Formula & Space group & Case & Method & Remark & Result & expt. \\
\hline
tetragonal Ca2Pd3GaGe4 (calcium palladium gallium germanide) & P-4m2, no. 115 & gallium-site cadmium, 1 in 4 & r²SCAN & - & electronic DOS in a window of about ±0.4 eV centered on the Fermi energy 0.377 states/eV per atom & - \\
tetragonal ZrWN (zirconium tungsten nitride) & P4/nmm, no. 129 & - & r²SCAN+D3(BJ)-ATM & - & electronic DOS in a window of about ±0.4 eV centered on the Fermi energy 0.854 states/eV per atom & - \\
triclinic ordered Ag2HgSnSe0.5S3.5 & P1, no. 1 & - & HSE & doubtful: it includes the strain energy of another functional's geometry & energy relative to the composition-weighted average of Ag2HgSnSe4 and Ag2HgSnS4 in their Pmn21 forms -0.310 meV atom⁻¹ & - \\
rhombohedral Hf7C3 (hafnium carbide) & R-3m, no. 166 & hafnium-site scandium (site 2 of 4), 1 in 28 & r²SCAN & doubtful & substitution energy E_sub 0.76 eV & - \\
orthorhombic Cu2TiSeTe2 & Cmc21, no. 36 & - & PBEsol+DMFT & - & largest local d moment surviving at long times in the paramagnet 0.107 Bohr magnetons; largest instantaneous d-shell magnetic moment 1.578 Bohr magnetons; quasiparticle mass enhancement factor m*/m_b 1.103 & - \\
tetragonal VW intermetallic & P4/nmm, no. 129 & (101) surface, 8.2 Å film & rev-vdW-DF2 & - & electronic DOS in a window of about ±0.2 eV centered on the Fermi energy 0.874 states/eV per atom & - \\
YAsO & Cm & - & r²SCAN & - & electronic DOS in a window of about ±0.4 eV centered on the Fermi energy 0.134 states/eV per atom & - \\
orthorhombic ordered Mg0.4Cd0.6Te & Imm2, no. 44 & - & HSE & - & formation energy from the elements -0.78 eV atom⁻¹ & - \\
tetragonal Nb4Ir4Ga2BiSb & I-4, no. 82 & - & GGA-PBEsol & - & average volume per atom 18.9 Å³/atom & - \\
hexagonal ScCo6Ge6 (scandium cobalt germanide) & P6/mmm, no. 191 & - & r²SCAN & - & average volume per atom 12.8 Å³/atom & - \\
hexagonal ZrPtSi (zirconium platinum silicide) & P63mc, no. 186 & (10-10) surface, 7.3 Å film & GGA-PBEsol & - & surface energy per unit area 2.29 J m-2 & - \\
wurtz-stannite Ag2CdSiS4 & - & cadmium-site selenium, 1 in 4 & vdW-DF3-opt2 & - & calculated largest energy gap near the Fermi level 1.151 eV; calculated occupied-unoccupied gap 1.151 eV & undoped Ag2CdSiS4 (Pmn21): band gap 2.56 eV (powder, diffuse reflectance) \\